Simulation summary

[r2SCAN] lithium pyroarsenate (Li₄As₂O₇) (space group P-1): volume = 11.6 Å³/atom
[r2SCAN] GaMo₄S₈ (100) (space group F-43m): ionization potential = 5.28 eV
[r2SCAN] AsPdZr (102) (space group Pmmn): adsorption energy of whole N2 in r2SCAN = -1.02 eV
[r2SCAN+rVV10] olivine-type Ca₂Se₄Si: shear modulus = 17 GPa, Young's modulus = 44 GPa
[r2SCAN] Rh₆SbSn (space group Fm-3m): density = 11.76 g/cm³, energy above competing phases = 33 meV/atom, cohesive energy = 5.03 eV/atom, states at Fermi level = 0.81 per eV per atom
[RPBE] MgTiPt2 (space group P4/mmm), (102) surface: adsorption energy of C by RPBE = 2.26 eV
[r2SCAN] Hf₄N₅ (space group I4/m): surface energy of the lowest termination of the easiest face = 1.40 J/m², work function of the lowest termination of the easiest face = 2.75 eV
[HSE06] AsPSiZn (space group I2₁2₁2₁): calculated band gap = 1.79 eV
[an optimally tuned hybrid (PBE-based)] bismuth tantalate (BiTaO₄) (space group P-1): tuned share of exact exchange at short range = 22.7 %, spread of the Wannier function that it's tuned on = 1.15 Å²
[HSE06] BaNd₂S₄ (space group I-42d) (remark: 4f levels left out): calculated band gap = 2.77 eV
[r2SCAN+rVV10] Ge₄SeSnTe₄ (space group R3m): magnetic moment = 0.00 μB/atom
[SCAN] YSc3O6 (space group P21/m): density = 4.64 g/cm³
[r2SCAN+rVV10] tetragonal thallium indium diselenide: volume = 27.9 Å³/atom [experiment: volume 27.77 Å³/atom (diffraction)]
[r2SCAN+rVV10 (on a learned potential's structures, which DFT didn't relax again where its forces were small, with any size correction from that potential's own relaxations)] Cd₂MgSSe₂ (space group Cmc2₁), ion: Ag, by: interstitial, directions: 1: migration barrier for interstitial Ag along the easiest path = 0.33 eV
[r2SCAN] Hf₅N₆Zr (space group C2/m), Os as a dilute alloying solute: heat of solution of Os on Zr's site = 3.73 eV, heat of solution of Os on Zr's site at saturation = 3.73 eV, change of volume by one atom of Os on Zr's site = -3.7 Å³
[r2SCAN+rVV10] Ge₂Hf₂Nb (100) (space group P4/mbm): work function = 4.05 eV
[r2SCAN+rVV10] germanium(IV) sulfide (GeS₂) (space group P2₁/c): formation energy = -0.39 eV/atom [experiment: GeS2 (phase not stated): formation enthalpy -125.4 kJ/mol (298 K)]
[r2SCAN] O₇₂SeW₅Y₃₆ (space group P-1): magnetic moment = 0.00 μB/atom
[r2SCAN] RuV₂ (101) (space group I4/mmm): surface energy = 3.18 J/m2
[r2SCAN] Ta₂Tc (space group I4/mmm): calculated band gap = 0.00 eV
[r2SCAN+rVV10] In2BiSb (space group I-42d): formation energy = -0.12 eV/atom
[the study of adsorption in HSE06 (starting from r2SCAN's structures)] N₅ScZr₄ (001) (space group I4/m): adsorption energy of CO by HSE06 = -0.746 eV
[r2SCAN] Sc2GeS (space group R-3m), neutral S vacancy: change of the net moment by a vacancy = 0.00 μB
[HSE06] La₂Mn₆O₂₄Rh₇W (space group P-1): volume = 10.7 Å³/atom
[r2SCAN] BeGd₂O₅Sr (space group Pna2₁): shear modulus = 73 GPa, Young's modulus = 187 GPa
[vdW-DF3-opt2] AsInTe (space group Pnma): formation energy = -0.14 eV/atom
[r2SCAN] AuGa₂Ti (111) (space group P4/mmm): surface energy = 1.26 J/m2
[r2SCAN] Al₃₁BBa₁₆O₆₄ (space group P1): formation energy = -3.31 eV/atom
[r2SCAN+rVV10] half-Heusler CoNbSb (space group F-43m): density = 8.72 g/cm³, energy above competing phases = 153 meV/atom, cohesive energy = 5.06 eV/atom, states at Fermi level = 1.14 per eV per atom [experiment: density 8.866 g/cm³ (half-Heusler, polycrystal, from lattice constant, hot pressed at 1100 C, X-ray density)]
[r2SCAN+U] Fe₃NaO₅ (space group Pnnm): bulk modulus = 133 GPa
[r2SCAN+U] Ca₈Cr₇F₄₀In (space group P-1): density = 3.22 g/cm³, energy above competing phases = 13 meV/atom
[r2SCAN] FeCo2 (space group P4/mmm): magnetic moment = 2.21 μB/atom